Simulation summary

lead(II) titanate (PbTiO3) (Pm-3m), under 20 GPa pressure by CHGNet 0.3.0 (machine-learned potential) => longitudinal sound velocity v_l (polycrystalline) 6.469 km s⁻¹, polycrystalline transverse sound velocity 3.099 km s⁻¹, θ_D from elastic constants 460.9 K [lab value: PbTiO3 (P4mm) at ambient pressure: Debye temperature 337 K (polycrystal, calorimetric, specific heat)]
Rb4VS4 (rubidium vanadium sulfide) (P-43m) by MACE-MPA-0 (machine-learned potential) => longitudinal sound velocity v_l (polycrystalline) 2.235 km s⁻¹, polycrystalline transverse sound velocity 1.215 km s⁻¹, θ_D from elastic constants 126.4 K
Ag (Fm-3m) by GFN1-xTB (tight binding) => longitudinal sound velocity v_l (polycrystalline) 3.861 km s⁻¹, polycrystalline transverse sound velocity 1.510 km s⁻¹, θ_D from elastic constants 191.2 K [lab value: longitudinal speed of sound 3650 m/s, or 3.65 km/s (298 K), transverse speed of sound 1.66 km/s (polycrystal), Debye temperature 214 K (from elastic constants, from experimental elastic constants)]
fluorite CdF2 (Fm-3m) by SevenNet-0 (machine-learned potential) => longitudinal sound velocity v_l (polycrystalline) 4.339 km s⁻¹, polycrystalline transverse sound velocity 1.792 km s⁻¹, θ_D from elastic constants 252.0 K [lab value: longitudinal speed of sound 4.829 km/s (fluorite, 295 K, Hill average of single-crystal constants, ultrasonic pulse), transverse speed of sound 2.26 km/s (fluorite, 295 K, Hill average of single-crystal constants, ultrasonic pulse), Debye temperature 321.9 K (fluorite, 295 K, from elastic constants, Hill average of single-crystal constants, ultrasonic pulse)]
ZrVCl6 (zirconium vanadium chloride) (Fm-3m) by SevenNet-0 (machine-learned potential) (remark: not the ground state) => longitudinal sound velocity v_l (polycrystalline) 4.606 km s⁻¹, polycrystalline transverse sound velocity 2.437 km s⁻¹, θ_D from elastic constants 256.7 K
zinc-blende ZnO by PET-MAD-S 1.6+D3(BJ) (machine-learned potential) => longitudinal sound velocity v_l (polycrystalline) 5.893 km s⁻¹, polycrystalline transverse sound velocity 2.573 km s⁻¹, θ_D from elastic constants 381.4 K [lab value: ZnO (P63mc): transverse speed of sound 2945 m/s (single crystal, thickness shear mode), Debye temperature 440 K (calorimetric, adiabatic calorimetry below 20 K); ZnO (hexagonal, point group 6mm, P63mc): longitudinal speed of sound 6400 m/s, or 6.4 km/s (single crystal, extensional mode)]
Ru3Pt intermetallic (Pm-3m), lattice fixed to that of Fe3Pt by MACE-MPA-0 (machine-learned potential) => longitudinal sound velocity v_l (polycrystalline) 7.301 km s⁻¹, polycrystalline transverse sound velocity 3.915 km s⁻¹, θ_D from elastic constants 552.4 K
Th (Fm-3m), started as fcc by SevenNet-l3i5 (machine-learned potential) => longitudinal sound velocity v_l (polycrystalline) 2.660 km s⁻¹, polycrystalline transverse sound velocity 1.313 km s⁻¹, θ_D from elastic constants 138.0 K [lab value: longitudinal speed of sound 2.849 km/s, transverse speed of sound 1.56 km/s (polycrystal, 293 K), Debye temperature 163 K (low temperature limit)]
galena (lead monosulfide), NaCl-type starting structure by LDA => longitudinal sound velocity v_l (polycrystalline) 3.729 km s⁻¹, polycrystalline transverse sound velocity 2.082 km s⁻¹, θ_D from elastic constants 236.1 K [lab value: longitudinal speed of sound 3450 m/s, or 3.45 km/s (300 K, ultrasonic pulse-echo), transverse speed of sound 2.05 km/s (from the shear modulus and density), Debye temperature 225 K (cubic NaCl, calorimetric, three-dimensional Debye fit, 50 K to room temperature)]
In3P2As (Pmn21) by PET-MAD-S 1.6 (machine-learned potential) => longitudinal sound velocity v_l (polycrystalline) 4.444 km s⁻¹, polycrystalline transverse sound velocity 2.365 km s⁻¹, θ_D from elastic constants 263.6 K
PbSrTi2O6 (lead strontium titanium oxide) (Fm-3m) by MACE-MPA-0 (machine-learned potential) => longitudinal sound velocity v_l (polycrystalline) 6.829 km s⁻¹, polycrystalline transverse sound velocity 3.858 km s⁻¹, θ_D from elastic constants 551.6 K
L12 AuAg3, lattice fixed to that of MgAg3 by CHGNet 0.3.0 (machine-learned potential) => longitudinal sound velocity v_l (polycrystalline) 2.916 km s⁻¹, polycrystalline transverse sound velocity 1.189 km s⁻¹, θ_D from elastic constants 152.5 K
LuAuSn (F-43m) by PET-OMAD-S (machine-learned potential) => longitudinal sound velocity v_l (polycrystalline) 3.513 km s⁻¹, polycrystalline transverse sound velocity 1.824 km s⁻¹, θ_D from elastic constants 211.8 K
B1 lead monotelluride by GFN1-xTB (tight binding) => longitudinal sound velocity v_l (polycrystalline) 4.206 km s⁻¹, polycrystalline transverse sound velocity 2.316 km s⁻¹, θ_D from elastic constants 246.8 K [lab value: longitudinal speed of sound 2910 m/s (300 K, ultrasonic pulse-echo), transverse speed of sound 1600 m/s (NaCl type), Debye temperature 125 K (cubic, single crystal)]
BaSrZr2O6 (barium strontium zirconium oxide) (Fm-3m) by SevenNet-0 (machine-learned potential) => longitudinal sound velocity v_l (polycrystalline) 7.003 km s⁻¹, polycrystalline transverse sound velocity 3.973 km s⁻¹, θ_D from elastic constants 532.0 K
cubic barium lead oxide by SevenNet-l3i5 (machine-learned potential) => longitudinal sound velocity v_l (polycrystalline) 4.822 km s⁻¹, polycrystalline transverse sound velocity 2.765 km s⁻¹, θ_D from elastic constants 358.8 K [lab value: BaPbO3 (phase not stated): Debye temperature 166 K (oxygen-deficient, n-type)]
antiperovskite Sc3InB (Pm-3m) by PET-OMat-S (machine-learned potential) => longitudinal sound velocity v_l (polycrystalline) 5.756 km s⁻¹, polycrystalline transverse sound velocity 3.356 km s⁻¹, θ_D from elastic constants 404.0 K
VZn3 (Pm-3m) by SevenNet-0 (machine-learned potential) => longitudinal sound velocity v_l (polycrystalline) 4.843 km s⁻¹, polycrystalline transverse sound velocity 2.301 km s⁻¹, θ_D from elastic constants 319.2 K
Al2NP (Pmc21) by PBE => longitudinal sound velocity v_l (polycrystalline) 8.755 km s⁻¹, polycrystalline transverse sound velocity 4.909 km s⁻¹, θ_D from elastic constants 659.5 K
rhodium aluminide (RhAl) (R-3m) by PBE => longitudinal sound velocity v_l (polycrystalline) 5.855 km s⁻¹, polycrystalline transverse sound velocity 2.974 km s⁻¹, θ_D from elastic constants 409.3 K
cubic antiperovskite Ca3PbO by PBEsol => longitudinal sound velocity v_l (polycrystalline) 4.847 km s⁻¹, polycrystalline transverse sound velocity 3.052 km s⁻¹, θ_D from elastic constants 356.4 K
L12 Pd3Au by PET-OMAD-S (machine-learned potential) => longitudinal sound velocity v_l (polycrystalline) 3.996 km s⁻¹, polycrystalline transverse sound velocity 1.680 km s⁻¹, θ_D from elastic constants 228.7 K
B1 indium mononitride, lattice fixed to that of ScN by CHGNet 0.3.0 (machine-learned potential) => longitudinal sound velocity v_l (polycrystalline) 6.680 km s⁻¹, polycrystalline transverse sound velocity 2.592 km s⁻¹, θ_D from elastic constants 386.9 K [lab value: unstrained InN (wurtzite, P63mc): Debye temperature 660 K (calorimetric, calorimetry)]
cubic germanium(II) telluride (Fm-3m) by LDA => longitudinal sound velocity v_l (polycrystalline) 4.333 km s⁻¹, polycrystalline transverse sound velocity 2.697 km s⁻¹, θ_D from elastic constants 302.7 K [lab value: GeTe (R3m): longitudinal speed of sound 2.98 km/s (polycrystal, 300 K, resonant ultrasound), Debye temperature 166 K (calorimetric, from liquid-helium-range heat capacity); GeTe (rhombohedral, R3m): transverse speed of sound 1.959 km/s (ceramic, 300 K, ultrasonic flaw detector)]